Simulation summary

We ran GGA-PBEsol on WO$_3$ (tungsten(VI) oxide) (P2$_1$/c) (remark: doubtful) and found that its mean nearest-neighbor separation is 1.794 angstrom. When Al substituting for Ga (site 1 of 2) in ScInGa2O6 (R3) (1 in 8) is calculated with GGA-PBEsol, the unit-cell parameter a is 5.176 angstrom, the c is 14.02 angstrom, the average distance from the dopant site to its 6 nearest neighbors is 1.947 angstrom and the volume change per atom is -0.756 %. We ran GGA-PBEsol on W2CrMoO12 (Pmm2) (remark: doubtful) and found that its direction-averaged hole mass m$_h$ (harmonic mean) is 1.601 mₑ. When a (11$\bar{2}$0) slab of ordered Sc$_{0.5}$Ga$_{0.5}$N (P3m1) (t$_{film}$ = 8.4 Å) is calculated with PET-MAD-S 1.6 (machine-learned potential), the surface formation energy is 1.50 J/m². When a (010)-cut slab of TiAl$_2$ (about 12 Å thick, with cobalt in place of the outermost aluminum) is calculated with GGA-PBEsol, the work function Φ is 3.90 eV. When a neutral Al vacancy (next to 8 Al, 1 Nb, 1 Ti and 2 W) in TiNbW2Al12 (I4/mmm) (32-atom cell, from the pure elements) is calculated with PET-OMAD-S (machine-learned potential), the E$_f$ is 1.65 eV. We ran PBE0@PBE on a (11$\bar{2}$0) slab of wurtzite cadmium sulphide (t$_{film}$ = 8.4 Å) and found that its calculated lowest direct bandgap is 3.421 eV. In experiments on bulk CdS (P63mc), the band gap is 2.42 eV. When a (110) slab of MnFePdNi (Pmm2) (t$_{film}$ = 4.3 Å) is calculated with LDA, the density of states N(E) averaged over approximately E$_F$ ± 0.2 eV is 0.943 states/eV per atom, the spin polarisation of the electronic states near the Fermi level is -58.06 % and the largest atomic spin magnetic moment is 3.768 μ_B. When MgZn2-type ZrRu$_2$ is calculated with GGA-PBEsol, the unit-cell parameter a is 5.117 angstrom, the c is 8.486 angstrom, the crystal density is 10.12 g/cm3, the mean nearest-neighbor separation is 2.676 angstrom and the min. internuclear distance is 2.486 angstrom. As measured, it has a = 5.144, c = 8.504 Å (C14). When an Al atom occupying a Zn lattice site (AlZn) in ordered Mg$_{0.6}$Zn$_{0.4}$O (R$\bar{3}$m) (site fraction 1/14) is calculated with vdW-DF (remark: doubtful: it includes the strain energy of another functional's geometry), the ΔE$_{sub}$ is -1.76 eV. When a (311) slab of Au (gold) (t$_{film}$ = 3.7 Å) is calculated with GGA-PBE, the work function Φ is 5.21 eV. As measured, Au (Fm-3m) has a work function of 5.1 eV (photoelectric). When a (100) slab of Ni$_3$Cu (I4/mmm) (t$_{film}$ = 5.3 Å) is calculated with GGA-PBE, the work function Φ is 4.86 eV. We ran PET-MAD-S 1.6 (machine-learned potential) on a B atom occupying a C lattice site (BC) in Si$_9$C (R3m) (site fraction 1/4) and found that its ΔE$_{sub}$ is -1.08 eV. We ran PET-OMat-S (machine-learned potential) on a Sn atom occupying a Sb lattice site (SnSb) (site 2 of 2) in GeSb$_2$Te$_4$ (GST124) (R3m) (site fraction 1/8) (remark: doubtful: it includes the strain energy of another functional's geometry) and found that its ΔE$_{sub}$ is -0.52 eV. When a (001) slab of TaGe$_2$ (tantalum digermanide) (Fddd) (t$_{film}$ = 11.1 Å) is calculated with GGA-PBE (remark: doubtful: it includes the strain energy of another functional's geometry), the surface formation energy is 1.40 J/m². When a sheet of Al2SeS (R3m) (1 layer) is calculated with LDA, the conduction band minimum below the vacuum level is 4.24 eV. When BaCaSn$_2$O$_6$ (Fm$\bar{3}$m) is calculated with rigid-ion Morse (force field), the average volume per atom is 13.5 Å^3/atom. When a (111) slab of L12 Fe$_3$Pd (Pm$\bar{3}$m) (t$_{film}$ = 8.6 Å) is calculated with r²SCAN, the total magnetic moment per atom is 2.33 Bohr magnetons per atom. We ran GGA-PBE on neutral O in an interstitial position (O$_{\mathrm{i}}$) in Zr$_3$Ag (Pm$\bar{3}$m) (32-atom cell, Zr-rich growth conditions) (remark: doubtful: it includes the strain energy of another functional's geometry) and found that its E$_f$ is -5.10 eV. When a (10$\bar{1}$0) slab of Sc$_2$AlN$_3$ (P$\bar{3}$m1) (t$_{film}$ = 10.8 Å) is calculated with GGA-PBE, the ionisation energy is 3.94 eV. When Ge$_2$Si (Pmn2$_1$) is calculated with GGA-PBE, the unit-cell parameter a is 4.005 angstrom, the b lattice parameter is 12.03 angstrom, the c is 5.648 angstrom, the crystal density is 4.232 g/cm3, the mean nearest-neighbor separation is 2.438 angstrom and the closest contact distance among atoms other than hydrogen is 2.426 angstrom. When neutral He in an interstitial position (He$_{\mathrm{i}}$) in TiNbAlC (P$\bar{6}$m2) (32-atom simulation cell) is calculated with r²SCAN, the density of states N(E) averaged over approximately E$_F$ ± 0.4 eV is 0.325 states/eV per atom. We ran GGA-PBE on a (11$\bar{2}$0) slab of In$_2$GaAl$_2$P$_5$ (R3m) (t$_{film}$ = 4.0 Å) and found that its conduction band minimum below the vacuum level is 3.56 eV. When a (110) slab of CoNiB (Fmmm) (t$_{film}$ = 3.6 Å) is calculated with SevenNet-0 (machine-learned potential), the surface formation energy is 2.27 J/m². We ran PW91 on a (10$\bar{1}$1)-cut slab of In (indium) (ca. 12 Å thick) and found that its calculated energy gap is 0.00 eV. When a Zn atom occupying an Al lattice site (ZnAl) (next to 1 As and 3 Sb) in Al$_3$BiAsSb (P3m1) (site fraction 1/12) is calculated with MACE-MPA-0 (machine-learned potential), the ΔE$_{sub}$ is 0.24 eV. When a (11$\bar{2}$0) slab of Au$_2$CdHfSn$_2$ (R3m) (t$_{film}$ = 9.2 Å) is calculated with GGA-PBE, the work function Φ is 4.36 eV. When ScGa$_2$AlO$_6$ (R3) is calculated with SevenNet-l3i5 (machine-learned potential), the bulk modulus K is 191 GPa. We ran HSE on a (11$\bar{2}$0) slab of GaAl$_3$P$_3$As (R3m) (t$_{film}$ = 9.7 Å) and found that its conduction band minimum below the vacuum level is 4.40 eV. When a (11$\bar{2}$0) slab of SnHfGe$_2$ (R3m) (t$_{film}$ = 13.0 Å) is calculated with r²SCAN (remark: doubtful: the cells may differ in a second way, such as a distortion that only some of them made, so their differences needn't come from the stated change), the work function Φ is 4.60 eV. When RuAg$_2$ (Fm$\bar{3}$m) is calculated with GGA-PBE, the formation energy per atom is 1.04 eV atom⁻¹. When a (010) slab of Nb$_2$O$_5$ (niobium(V) oxide) (Pmmn) (t$_{film}$ = 19.3 Å) is calculated with HSE06@PBE, the ionisation energy is 7.00 eV. As measured, Nb2O5 (phase not stated) has an ionisation energy of 7.79 eV.